Relaxed structures from a DFT study of Cd on Ga's site in ZnInGaO4 (R3m)

They can include metastable forms and reference structures, such as a clean host or a free molecule. Learned potentials proposed many of the starting structures, and made any amorphous part.

A periodic cell (1 Cd, 8 Ga, 9 In, 36 O and 9 Zn atoms, charge +1), relaxed in r2SCAN:
63
Lattice="-4.966 -8.6013 0 4.966 -8.6013 0 -1.6553 -4.7785 8.5883" pbc="T T T"
Zn -0.04 -11.447 0.024
Zn -4.943 -8.617 0.005
Zn 1.653 -8.598 0.008
Zn 3.303 -5.737 0.01
Zn -3.301 -5.781 0.059
Zn -1.612 -2.853 0.056
O 1.652 -12.425 0.371
O -0.049 -15.319 0.521
O -1.713 -12.454 0.513
O -0.006 -9.496 0.516
O 3.308 -9.505 0.524
O -1.598 -6.723 0.528
O 0.054 -3.86 0.527
O -3.295 -9.571 0.561
O 1.654 -6.692 0.552
O 1.649 -14.551 2.309
O -0.186 -11.366 2.273
O 3.493 -11.361 2.318
O 0.01 -17.211 2.493
Ga -0.028 -15.336 2.545
O -1.651 -14.342 2.496
Ga -1.703 -12.435 2.522
O -3.308 -11.462 2.534
Ga -3.31 -9.561 2.542
Ga -0.016 -9.515 2.519
Ga 3.334 -9.516 2.544
O -1.663 -8.611 2.534
O 1.662 -8.605 2.499
Ga -1.626 -6.731 2.522
Ga 1.66 -6.695 2.523
O 0.008 -5.741 2.519
Ga 0.048 -3.831 2.521
Cd 1.649 -12.423 2.566
O -1.646 -18.174 4.501
O -3.296 -15.3 4.467
O 0.017 -15.292 4.499
O -4.998 -12.408 4.473
O -1.62 -12.42 4.466
O 0.012 -9.595 4.464
O -3.335 -9.546 4.497
O -1.69 -6.671 4.472
O 1.66 -12.425 4.64
In -1.656 -14.331 5.545
In -3.313 -11.467 5.529
In -1.659 -8.603 5.527
In 1.65 -8.605 5.541
In -0.005 -5.733 5.516
In -0.002 -17.203 5.617
In 1.655 -14.358 5.645
In -0.021 -11.457 5.628
In 3.331 -11.459 5.642
O -1.679 -16.234 6.64
O -3.322 -13.374 6.574
O -0.021 -13.385 6.638
O -1.678 -10.5 6.604
O 1.651 -10.493 6.64
O -0.011 -7.64 6.573
O -1.632 -4.792 6.635
O -4.952 -10.525 6.674
O -3.293 -7.656 6.669
Zn -3.327 -13.387 8.533
Zn -0.006 -7.632 8.532
Zn -1.649 -10.519 8.567

A periodic cell (1 Cd, 8 Ga, 9 In, 36 O and 9 Zn atoms, charge +1, net moment 2 μB), relaxed in HSE06 with forces of up to 0.24 eV/Å left:
63
Lattice="-4.966 -8.6013 0 4.966 -8.6013 0 -1.6553 -4.7785 8.5883" pbc="T T T"
Zn -0.1 -11.418 0.022
Zn 1.639 -8.582 0.026
Zn -1.549 -2.826 0.028
Zn 0.027 -0.101 0.009
O -0.006 -15.294 0.224
O 1.664 -12.424 0.341
O -0.014 -9.523 0.547
O 3.3 -9.527 0.541
O 0.052 -3.854 0.548
O -1.709 -12.433 0.557
O -3.291 -9.58 0.591
O -1.581 -6.705 0.553
O 1.643 -6.676 0.579
O 1.532 -14.611 2.252
O -0.013 -17.148 2.442
O -1.585 -14.387 2.433
O -0.14 -11.393 2.428
O 3.467 -11.384 2.424
Cd 1.669 -12.483 2.543
Ga -1.676 -12.431 2.533
Ga -3.306 -9.559 2.542
Ga -0.014 -9.539 2.526
Ga 3.315 -9.53 2.535
O -1.656 -8.605 2.545
O 1.653 -8.604 2.509
Ga -1.654 -6.727 2.518
Ga 1.655 -6.695 2.531
Ga 0.043 -3.831 2.525
O -3.302 -11.468 2.572
O -0.002 -5.742 2.554
Ga -0.047 -15.34 2.824
O -1.633 -18.139 4.491
O -3.266 -15.276 4.47
O -1.64 -12.482 4.477
O -4.985 -12.421 4.485
O 0.011 -9.56 4.485
O -3.351 -9.518 4.473
O -1.733 -6.639 4.461
O 0.004 -15.286 4.649
O 1.658 -12.462 4.64
In -3.302 -11.474 5.482
In -1.661 -8.59 5.504
In 1.655 -8.594 5.527
In -0.005 -5.73 5.492
In -0.005 -17.221 5.646
In -0.013 -11.465 5.563
In 3.319 -11.458 5.568
In -1.687 -14.318 5.656
In 1.67 -14.323 5.719
O -1.687 -16.256 6.643
O -3.353 -13.359 6.598
O -4.937 -10.531 6.597
O -1.674 -10.506 6.56
O 1.655 -10.49 6.607
O -3.283 -7.662 6.647
O -0.015 -7.622 6.555
O -1.604 -4.774 6.647
O -0.03 -13.354 6.655
Zn -4.846 -10.575 8.538
Zn -1.631 -10.512 8.531
Zn -0.004 -7.641 8.528
Zn -3.317 -13.381 8.559
Zn 1.563 -10.462 8.56

A periodic cell (9 Ga, 9 In, 36 O and 9 Zn atoms), relaxed in HSE06:
63
Lattice="-4.966 -8.6013 0 4.966 -8.6013 0 -1.6553 -4.7785 8.5883" pbc="T T T"
O 0.001 -15.291 0.558
O -1.659 -12.422 0.562
O 1.655 -12.424 0.56
O -3.308 -9.562 0.563
O -0.002 -9.556 0.558
O 3.31 -9.556 0.559
O -1.649 -6.691 0.562
O 1.651 -6.688 0.562
O 0.006 -3.826 0.558
O 0.005 -17.203 2.505
Ga 0.003 -15.292 2.532
O -1.649 -14.338 2.504
O 1.659 -14.339 2.509
Ga -1.652 -12.426 2.527
Ga 1.659 -12.427 2.529
O -3.309 -11.471 2.53
O 0.006 -11.47 2.512
O 3.315 -11.47 2.508
Ga -3.306 -9.559 2.527
Ga 0.002 -9.558 2.524
Ga 3.314 -9.557 2.528
O -1.651 -8.602 2.516
O 1.658 -8.603 2.51
Ga -1.652 -6.691 2.527
Ga 1.659 -6.69 2.527
O 0.004 -5.735 2.527
Ga 0.003 -3.825 2.525
O -1.652 -18.16 4.479
O -3.305 -15.293 4.479
O 0.002 -15.292 4.486
O -4.968 -12.421 4.483
O -1.649 -12.427 4.481
O 1.66 -12.423 4.479
O -3.311 -9.555 4.48
O 0.004 -9.559 4.478
O -1.658 -6.69 4.48
In -3.311 -11.468 5.537
In 0.003 -11.466 5.545
In -1.654 -8.601 5.542
In 1.655 -8.603 5.544
In 0 -5.732 5.537
In 0.001 -17.201 5.553
In -1.653 -14.336 5.551
In 1.655 -14.334 5.55
In 3.312 -11.468 5.555
O -1.659 -16.245 6.6
O -3.312 -13.379 6.596
O -0.002 -13.375 6.603
O -4.966 -10.51 6.6
O -1.658 -10.51 6.594
O 1.656 -10.51 6.602
O -3.308 -7.644 6.602
O -0.001 -7.641 6.594
O -1.655 -4.777 6.603
Zn -1.656 -16.247 8.58
Zn -3.312 -13.38 8.571
Zn 0.001 -13.379 8.582
Zn -4.967 -10.514 8.58
Zn -1.656 -10.512 8.566
Zn 1.655 -10.513 8.583
Zn -3.31 -7.646 8.582
Zn 0 -7.645 8.566
Zn -1.655 -4.779 8.585

A periodic cell (1 Cd, 8 Ga, 9 In, 36 O and 9 Zn atoms, charge +1, net moment 2 μB), relaxed in DD-RSH-CAM:
63
Lattice="-4.966 -8.6013 0 4.966 -8.6013 0 -1.6553 -4.7785 8.5883" pbc="T T T"
Zn -0.155 -11.387 0.017
Zn 1.634 -8.58 0.04
Zn -1.505 -2.806 0.042
Zn 0.028 -0.123 0.009
O -0.035 -15.299 0.141
O 1.658 -12.421 0.221
O 3.3 -9.519 0.548
O -1.722 -12.431 0.568
O -3.288 -9.584 0.601
O -0.021 -9.512 0.555
O -1.577 -6.712 0.564
O 1.639 -6.674 0.595
O 0.065 -3.86 0.553
O 1.542 -14.602 2.247
O -0.008 -17.131 2.432
O -1.562 -14.394 2.427
O -0.132 -11.397 2.388
O 3.47 -11.383 2.381
Ga -1.667 -12.429 2.535
Ga -3.304 -9.557 2.546
Ga -0.018 -9.544 2.527
Ga 3.323 -9.53 2.535
O -1.659 -8.606 2.543
O 1.656 -8.606 2.508
Ga -1.658 -6.729 2.53
Ga 1.661 -6.695 2.535
Ga 0.044 -3.827 2.531
Cd 1.671 -12.485 2.63
O -3.298 -11.468 2.576
O -0.005 -5.742 2.555
Ga -0.022 -15.332 2.855
O -1.627 -18.147 4.484
O -3.262 -15.275 4.464
O -1.632 -12.477 4.473
O -4.993 -12.414 4.481
O 0.007 -9.569 4.472
O -3.354 -9.52 4.476
O -1.73 -6.647 4.468
O 0.013 -15.286 4.665
O 1.657 -12.457 4.73
In -3.305 -11.477 5.471
In -1.657 -8.595 5.5
In 1.651 -8.595 5.508
In -0.004 -5.727 5.483
In -0.005 -17.22 5.641
In -0.015 -11.461 5.589
In 3.32 -11.461 5.592
In -1.682 -14.317 5.652
In 1.669 -14.326 5.743
O -0.012 -7.621 6.54
O -1.691 -16.257 6.631
O -3.347 -13.361 6.584
O -4.938 -10.529 6.596
O -1.682 -10.508 6.555
O 1.651 -10.461 6.599
O -1.589 -4.796 6.646
O -0.048 -13.362 6.668
O -3.28 -7.669 6.651
Zn -4.841 -10.624 8.547
Zn -1.636 -10.516 8.54
Zn 1.526 -10.445 8.547
Zn -0.005 -7.641 8.524
Zn -3.317 -13.379 8.558
